- Ga$_{3}$AlO$_{4}$ in C2: DFT-r2SCAN E$_{form}$ -1.97 eV/atom
- Al$_{5}$As$_{2}$Sb$_{3}$ in Cm: PET-MAD-S 1.6+D3(BJ) (machine-learned potential) E$_{form}$ -0.35 eV/atom
- Sc$_{6}$S$_{5}$ in C2/m: PET-OMat-S (machine-learned potential) E$_{form}$ -1.71 eV/atom
- AlWTaTi in P4mm: optB88-vdW (remark: doubtful: it includes the strain energy of another functional's geometry) E$_{form}$ -0.21 eV/atom
- W$_{3}$Nb$_{2}$Ta in P4/mmm: DFT-HSE06 (remark: doubtful: it includes the strain energy of another functional's geometry) E$_{form}$ -0.05 eV/atom
- BiCd$_{2}$SbAs$_{2}$O$_{10}$ in P1: MACE-MPA-0 (machine-learned potential) E$_{form}$ -1.46 eV/atom
- c-titanium disulfide: DFT (LDA) E$_{form}$ -1.66 eV/atom [expt.: TiS2 (P-3m1): formation enthalpy -407 kJ/mol, or -1.406 eV/atom (powder, thermochemical tables of Kubaschewski et al.)]
- Zn$_{5}$Hg$_{2}$S$_{6}$Se in Cm: DFT (LDA) (remark: doubtful: it includes the strain energy of another functional's geometry) E$_{form}$ -0.70 eV/atom
- Sn$_{2}$FeZrHf$_{5}$ in Amm2: PET-OMat-S (machine-learned potential) E$_{form}$ -0.34 eV/atom
- Y2InP in R-3m: OFR2 (remark: doubtful: it includes the strain energy of another functional's geometry) E$_{form}$ -1.11 eV/atom
- Al$_{2}$Ga$_{2}$InP$_{3}$Sb$_{2}$ in C2: DFT-PBEsol E$_{form}$ -0.23 eV/atom
- IrRuS$_{4}$ in P2$_{1}$/c: optB88-vdW (remark: doubtful: it includes the strain energy of another functional's geometry) E$_{form}$ -0.60 eV/atom
- Nb$_{2}$O$_{3}$ (niobium(III) oxide) in C2/c: DFT-r2SCAN E$_{form}$ -2.55 eV/atom
- ZnNbTi$_{2}$ in I4/mmm: DFT-PBEsol E$_{form}$ -0.08 eV/atom
- Ga$_{6}$Te$_{5}$Se in Cm, 2D sheet, 1-layer: rVV10 E$_{form}$ -0.28 eV/atom
- Zn$_{2}$CuY$_{3}$ in P4/mmm: r2SCAN+SOC (remark: doubtful: it includes the strain energy of another functional's geometry) E$_{form}$ -0.35 eV/atom
- AlAuS$_{2}$ in P2/c: r2SCAN+D4 E$_{form}$ -0.87 eV/atom
- MnPt3Cu in Cmcm: DFT-HSE06 (remark: not the ground state; doubtful: it includes the strain energy of another functional's geometry) E$_{form}$ -0.45 eV/atom
- SrGe2 in R-3m: PBEsol+D3(BJ) (remark: doubtful: it includes the strain energy of another functional's geometry) E$_{form}$ -0.62 eV/atom
- LiVSe2 in R3m: DFT-PBEsol E$_{form}$ -0.97 eV/atom
- Ag$_{2}$Au$_{3}$In$_{5}$Ni$_{2}$ in Imm2: optPBE-vdW (remark: doubtful: it includes the strain energy of another functional's geometry) E$_{form}$ -0.02 eV/atom
- YInO$_{3}$ (yttrium indium oxide) in P6$_{3}$cm: SevenNet-0 (machine-learned potential) E$_{form}$ -2.61 eV/atom
- InAg in P2$_{1}$/m: PET-OMAD-S (machine-learned potential) E$_{form}$ -0.02 eV/atom
- PdTi$_{2}$ZrSi$_{4}$ in Pm: DFT-PBEsol E$_{form}$ -0.68 eV/atom
- NiCu$_{2}$V$_{18}$P$_{3}$ in P3: vdW-DF2 (remark: doubtful: it includes the strain energy of another functional's geometry) E$_{form}$ -0.14 eV/atom
- Sr2Li2CuAgO4 in C2: DFT-PBEsol E$_{form}$ -1.69 eV/atom
- Cs$_{2}$GeBr$_{6}$ in Fm$\bar{3}$m: PET-OMat-S (machine-learned potential) E$_{form}$ -1.28 eV/atom
- InCu$_{2}$Ba in R$\bar{3}$m: DFT-HSE06 (remark: doubtful: it includes the strain energy of another functional's geometry) E$_{form}$ -0.22 eV/atom
- ZrTiAs in I4/mmm: DFT-HSE06 (remark: doubtful: it includes the strain energy of another functional's geometry) E$_{form}$ -1.14 eV/atom
- HfSTe in P3m1, 2D sheet, 1-layer: MACE-MPA-0 (machine-learned potential) (remark: doubtful: it includes the strain energy of another functional's geometry) E$_{form}$ -1.22 eV/atom
- SnGa$_{2}$CdO$_{6}$ in C2/c: DFT-r2SCAN E$_{form}$ -1.80 eV/atom
- Ti$_{2}$TeSe$_{6}$ in C2/m: DFT (LDA) (remark: doubtful: it includes the strain energy of another functional's geometry) E$_{form}$ -0.72 eV/atom